DFT results

When Ba3O7Ti2 in #42 (under 5 GPa pressure) is calculated with PBEsol (remark: without LO-TO splitting), the highest Γ-point phonon frequency is 636 1/cm.

We ran GFN1-xTB (tight binding) on SnSi3CGe3 in R3m (remark: without LO-TO splitting) and found that its highest Γ-point phonon frequency is 762 1/cm.

We ran r²SCAN on F6ScTl in #148 (under uniaxial strain of +3.6% in the [0001] direction, other dimensions fixed) (remark: without LO-TO splitting) and found that its highest Γ-point phonon frequency is 577 1/cm.

When TaZn3 in #187 is calculated with MACE-MPA-0 (machine-learned potential) (remark: without LO-TO splitting), the highest Γ-point phonon frequency is 174 1/cm.

When CuTiZr2 in #123 (+2% biaxial strain parallel to (100)) is calculated with PBEsol (remark: without LO-TO splitting), the highest Γ-point phonon frequency is 225 1/cm.

We ran r²SCAN on Ga2Se2Te in I41md (-3% biaxial strain in the (110) plane) (remark: without LO-TO splitting) and found that its highest Γ-point phonon frequency is 290 1/cm.

We ran PBEsol on KO4TaTl2 in #8 (-0.5% biaxial strain parallel to (001)) (remark: without LO-TO splitting) and found that its highest Γ-point phonon frequency is 835 1/cm.

When LaSi2SrZn2 in #164 is calculated with PBEsol (remark: without LO-TO splitting), the highest Γ-point phonon frequency is 319 1/cm.

When AsAuO5Zr in #15 is calculated with SevenNet-0 (machine-learned potential) (remark: without LO-TO splitting), the highest Γ-point phonon frequency is 836 1/cm.

We ran r²SCAN on GaAl3As2Bi2 in P3m1 (on the lattice of GaAl3As2Sb2) (remark: without LO-TO splitting) and found that its highest Γ-point phonon frequency is 374 1/cm.

When Lu2SiSe in R-3m is calculated with PBEsol (remark: without LO-TO splitting), the highest Γ-point phonon frequency is 321 1/cm.

We ran r²SCAN on F8SrY2 in #12 (under uniaxial strain of -1.5% in the [001] direction, other dimensions fixed) (remark: without LO-TO splitting) and found that its highest Γ-point phonon frequency is 461 1/cm.

We ran PBEsol on Ba2Pb2As2O in I4/mmm (remark: without LO-TO splitting) and found that its highest Γ-point phonon frequency is 210 1/cm.

When ordered Mg0.5Zn1.5Ag in #191 is calculated with PET-OMat-S (machine-learned potential) (remark: without LO-TO splitting), the highest Γ-point phonon frequency is 254 1/cm.

We ran LDA on ordered CdS0.5Se0.25Te0.25 in #82 (remark: without LO-TO splitting) and found that its highest Γ-point phonon frequency is 282 1/cm.

We ran PET-OMat-S (machine-learned potential) on AsLa2Te in #166 ((11-20) biaxial strain, ε∥ = +1%, ε⊥ = 0) (remark: without LO-TO splitting) and found that its highest Γ-point phonon frequency is 162 1/cm.

We ran SevenNet-0 (machine-learned potential) on Mg2YFe2 in I4/mmm (remark: without LO-TO splitting) and found that its highest Γ-point phonon frequency is 288 1/cm.

When Rb2CrCl4 in I4/mmm is calculated with r²SCAN (remark: without LO-TO splitting), the highest Γ-point phonon frequency is 270 1/cm.

We ran PBEsol on Ba2H2Se in #164 (under 2 GPa pressure) (remark: without LO-TO splitting) and found that its highest Γ-point phonon frequency is 778 1/cm.

We ran r²SCAN on BaF6Ni in #166 (uniaxial strain ε = +2% along [1-100]) (remark: without LO-TO splitting) and found that its highest Γ-point phonon frequency is 632 1/cm.

When In3Rh2 in #164 (uniaxial strain ε = -0.8% along [0001]) is calculated with r²SCAN (remark: without LO-TO splitting), the highest Γ-point phonon frequency is 203 1/cm.

When ordered CuInSe0.5S0.5Te in #5 is calculated with r²SCAN (remark: without LO-TO splitting), the highest Γ-point phonon frequency is 273 1/cm.

We ran SevenNet-l3i5 (machine-learned potential) on CoGeNb in #186 (remark: without LO-TO splitting) and found that its highest Γ-point phonon frequency is 263 1/cm.

When AuKSe2 in #127 is calculated with optB88-vdW (remark: without LO-TO splitting), the highest Γ-point phonon frequency is 214 1/cm. As measured, it has a highest zone-centre phonon of 231 cm⁻¹ (far-infrared absorption).

When ordered Hf0.75Ti0.25O2 in #12 is calculated with r²SCAN (remark: without LO-TO splitting), the highest Γ-point phonon frequency is 806 1/cm.

When CN5V2Zr4 in #156 is calculated with PBEsol (remark: without LO-TO splitting), the highest Γ-point phonon frequency is 698 1/cm.

We ran SevenNet-0 (machine-learned potential) on Ag2PbSe4Zn in #82 (remark: without LO-TO splitting) and found that its highest Γ-point phonon frequency is 178 1/cm.

We ran r²SCAN on monoclinic O3W in #14 (uniaxial strain ε = -2% along [100]) (remark: without LO-TO splitting) and found that its highest Γ-point phonon frequency is 1073 1/cm.

We ran PET-OMat-S (machine-learned potential) on CdPb3S5Sn in #160 (remark: without LO-TO splitting) and found that its highest Γ-point phonon frequency is 240 1/cm.

When BIn2NP2 in #8 is calculated with PET-OMat-S (machine-learned potential) (remark: without LO-TO splitting), the highest Γ-point phonon frequency is 910 1/cm.

We ran r²SCAN on TiAu4 in I4/m (-1.5% uniaxial strain along [100]) (remark: without LO-TO splitting) and found that its highest Γ-point phonon frequency is 201 1/cm.

We ran PBEsol on scheelite LuO4V (+3% shear deformation between [100] and [001]) (remark: without LO-TO splitting) and found that its highest Γ-point phonon frequency is 828 1/cm. In the lab, unstrained LuO4V (I41/a) shows a highest zone-centre phonon of 830 cm⁻¹ (Raman).